Simulation summary

According to DFT-HSE06, Ta2Ba2O7 [Cmcm, orthorhombic] has a calculated bandgap of 4.42 eV. At the HSE06 with spin-orbit coupling level, Ag6BaAs2 [P4/mmm, tetragonal] shows a calculated bandgap of 0.00 eV. According to DFT-HSE06, In5As3S3 [Cm, monoclinic] has a calculated bandgap of 1.50 eV. According to DFT-HSE06, ordered MgTe0.8Se0.2 [P3m1, trigonal] has a calculated bandgap of 2.71 eV. According to DFT-HSE06, Ga2BaSiS6 [P1, triclinic] has a calculated bandgap of 3.90 eV. In experiments on Ga2BaSiS6 (alloy, R3), the band gap is 3.75 eV. According to DFT-r2SCAN, AgAsTeO6 [P-31c] has a calculated bandgap of 0.86 eV. At the HSE06 with spin-orbit coupling level, rhombohedral antimony [R-3m, rhombohedral] shows a calculated bandgap of 0.00 eV. As measured, Sb (amorphous) has a band gap of 0.1 eV. According to DFT-HSE06, magnesium scandium selenide spinel has a calculated bandgap of 2.03 eV. In experiments on MgSc2Se4 (Fd-3m), the optical gap is 2.3 eV (a weak edge, below a stronger one near 2.8 eV, at 295 K, from a Tauc plot of absorption, on a powder).